Calculated properties

NaPt6Zn4In [I4/mmm, No. 139] / r2SCAN / volume 15.0 Å³/atom
CsLuSnS4 [R-3, No. 148] / r2SCAN+rVV10 / volume 34.0 Å³/atom
BaAlF5 [P212121] / HSE06 / volume 13.9 Å³/atom [measured: volume 13.55 Å³/atom (diffraction)]
potassium metaphosphate (KPO3) [Pbcm, No. 57] / r2SCAN / volume 14.0 Å³/atom [measured: KPO3 (Pnma): volume 17.11 Å³/atom (diffraction)]